Calculated properties

Q: What does DFT-r2SCAN give for Sr4PoS3 in Pm-3m?
A: The one-third of the trace of the high-frequency dielectric tensor is 4.717, the direction-averaged n(0) is 2.172 and the extraordinary minus ordinary refractive index is 0.000.

Q: What does DFT-r2SCAN give for CdBe7S5Se3 in P3m1 (+1.5% biaxial strain parallel to (0001))?
A: The lattice strain Δd/d0 of the (0001) planes is -0.582 %.

Q: What does optPBE-vdW give for Pt4Ni in C2/m?
A: The near-Fermi-level density of states (DOS, window half-width ≈ 0.4 eV) is 1.479 states/eV per atom, the spin polarization near the Fermi level is -18.70 % and the highest spin moment of any atom is 0.803 μB.

Task: estimate the WC result for CdSnO3 in P21/m (-1.5% uniaxial strain along [010]).
Answer: calculated direct band gap 0.580 eV
As measured, unstrained CdSnO3 (Pnma) has a band gap of 3.0 eV (powder).

Q: What does DFT-PBEsol give for ZrOSe in P4/nmm?
A: The volume per atom is 14.6 A^3/atom.

Task: estimate the DD-r²SCANH result for LiO in C2/m (at 3 GPa).
Answer: calculated direct band gap 7.399 eV
As measured, LiO (P63/mmc) at ambient pressure has an optical gap of 3.0 eV (powder, 295 K, UV/Vis diffuse reflectance).

Q: What does DFT-r2SCAN give for SrPtZn2Si in I4mm?
A: The room-temperature resistivity is 16.0 μΩ·cm.

Q: What does optB88-vdW give for CaScTaIr2 in I-4m2?
A: The formation energy is -0.74 eV per atom.

Task: estimate the DFT-r2SCAN result for Mg2Zn3S2Se3 in R3m.
Answer: calculated direct band gap 2.205 eV

Task: estimate the DFT-HSE06 result for Rb4AuBr3 in Cmmm.
Answer: calculated band gap Eg 4.02 eV

Task: estimate the DFT-PBEsol result for AuMgBi in P3m1.
Answer: volume per atom 23.2 A^3/atom

Q: What does r²SCAN+D3(BJ) give for TiSe3 in P21/m?
A: The mass per unit volume is 5.480 g/cc, the average nearest-neighbour interatomic distance is 2.452 angstrom, the a-axis lattice constant is 5.311 angstrom, the b is 3.546 angstrom, the cell length c is 9.246 angstrom and the interaxial angle β in the conventional cell is 97.69 deg.

Q: What does DFT-r2SCAN give for Ag5In in P-6m2?
A: The ρph(300 K) in the ab plane is 4.991 μΩ·cm, the ρph(300 K) along c is 5.460 μΩ·cm, the EPC constant λ is 0.271 and the electron mean free path (EMFP) at 300 K is 22.15 nm.

Q: What does DFT-HSE06 give for CuIn5S4Se4 in P-42m?
A: The calculated direct band gap is 1.232 eV.

Task: estimate the MACE-MPA-0 (machine-learned potential) result for W6RhNi in Pm-3.
Answer: volume per atom 15.0 A^3/atom

Q: What does DFT-HSE06 give for Lu2Cl3I3 in P-6 (on the lattice of La2Cl3I3)?
A: The calculated direct band gap is 4.056 eV.